With PBEsol, we obtain for trigonal GaInN2 [P3m1, No. 156] ((0001)-plane biaxial strain: +2%) a volume per atom of 14 Å³/atom. Calculations on rhombohedral Ga2TeSe [R3m, No. 160] (pressurized to 3 GPa) with PBEsol+D3(BJ) (remark: doubtful: the gap is so narrow that the bands may be crossed or inverted) yield a calculated smallest direct gap of 0.337 eV. As measured, GaTe0.5Se0.5 (alloy, monoclinic, C2/m) has a band gap of 1.8 eV (nanostructure, photoluminescence). Calculations on monoclinic Ge4S2SeTe [Pm, No. 6] ((001)-plane biaxial strain: +1%) with HSE06@PBE yield a calculated energy band gap of 1.1 eV. With PBEsol, we obtain for a sheet of ReSSe (on the lattice of WSSe) an average nearest-neighbor distance ⟨dNN⟩ of 2.429 Å, an out-of-plane distance between the outermost atoms of 3.248 Å and an average Re-site bond length (6 nearest neighbors) of 2.466 Å. Calculations on monoclinic Zn3Cd4MgO8 [Pm, No. 6] (ε_[001] = -1.2%, uniaxial) with PBEsol (remark: doubtful: the gap is so narrow that the bands may be inverted) yield an effective mass of electrons of 0.07 mₑ. With PBE+D3(BJ), we obtain for Mg [Im-3m] a volume per atom of 22 Å³/atom. Experiment gives Mg (P63/mmc) a volume of 23.24 Å³/atom (diffraction). Calculations on Ca2ZrNbO6 [I4/m] with SevenNet-l3i5 (machine-learned potential) (remark: without LO-TO splitting) yield a top zone-centre optical mode of 726 cm⁻¹. Calculations on orthorhombic MnCd3Te4 [Pmm2, No. 25] ((001) biaxial strain, ε∥ = +4.5%, ε⊥ = 0) with r2SCAN yield an average nearest-neighbor distance ⟨dNN⟩ of 2.872 Å, a minimum distance from Te to its nearest neighbors of 2.825 Å and a longest Te bond length in the first coordination shell of 2.930 Å.